Computed values

## ordered Zr0.5Ti0.5O2 (space group P-4m2, tetragonal)
DFT (PBEsol) results
min. optical phonon freq. at Γ (imag. as negative): -144.9 cm⁻¹

## Ba2CuO2Te (space group P4/mmm, tetragonal), uniaxial [001] strain of +1%
rev-vdW-DF2 results
volume: 23 A^3/atom

## Sc2Se2Te, sheet, +0.75% biaxial strain in its plane
PET-MAD-S 1.6 (machine-learned potential) results
elastic strain energy: 1.066 meV/atom
mean in-plane 2D stress (positive = tensile): 0.802 N/m

## sinoite (disilicon dinitride oxide), under an applied pressure of 16 GPa
PET-OMAD-S (machine-learned potential) results
min. optical phonon freq. at Γ (imag. as negative): 209.5 cm⁻¹

## SnWO5 (space group Pmm2, orthorhombic), under an applied pressure of 12 GPa
DFT (PBEsol) results
mean density of states in a window of roughly ±0.4 eV centred on E_F: 0.132 states/eV per atom

## Cu2AgSn (space group Fm-3m, cubic)
PET-OMat-S (machine-learned potential) results
B_0: 98 GPa

## ordered CdSe0.5Te0.5 (space group P3m1, trigonal)
PET-OMat-S (machine-learned potential) results
min. optical phonon freq. at Γ (imag. as negative): 31.59 cm⁻¹

## Mg4SnSiO8 (space group P3m1), +1.5% uniaxial strain along [0001], other dimensions held
DFT (PBEsol) results
remark: without LO-TO splitting
highest optical phonon frequency at Γ: 871 cm⁻¹

## SrSc2Si2 (space group P4mm, tetragonal)
TASK results
theoretical E_g (direct): 1.290 eV

## Al3P2As (space group Imm2, orthorhombic)
DFT (PBE) results
direction-averaged hole mass m_h (harmonic mean): 0.320 m0

## HfN (hafnium mononitride) (space group Fm-3m, cubic), in the unit cell of TiN
SevenNet-0 (machine-learned potential) results
remark: without LO-TO splitting
highest optical phonon frequency at Γ: 587 cm⁻¹

## β-lithium antimonide
GW (G0W0@PBEsol) results
theoretical E_g (direct): 3.044 eV
lab value: Li3Sb (Fm-3m): smallest direct gap = 3.1 eV (film, optical)

## YPt5 (space group P6/mmm)
MACE-MPA-0 (machine-learned potential) results
heat of formation: -0.7 eV/atom

## FeNiB2 (space group Amm2, orthorhombic), under biaxial strain of +1% in the (001) plane, other dimensions fixed
DFT (PBEsol) results
mean density of states in a window of roughly ±0.2 eV centred on E_F: 0.455 states/eV per atom
mean Fermi velocity ⟨v_F⟩: 3.024 10⁵ m/s
spin polarisation in the vicinity of the Fermi level: 6.61 %
largest single-site spin moment (m_max): 1.003 μB
mean in-plane stress σ_∥ (positive = tensile): 6.289 GPa

## ordered In0.6Al0.4N (space group R3m, rhombohedral)
r²SCAN+SOC results
remark: doubtful: it includes the strain energy of another functional's geometry
heat of formation: -0.6 eV/atom

## ordered Ga0.5Al0.5P0.25As0.75 (space group P-4m2, tetragonal), ε_biax = -1% in the (001) plane
r2SCAN meta-GGA results
theoretical electronic band gap: 1.5 eV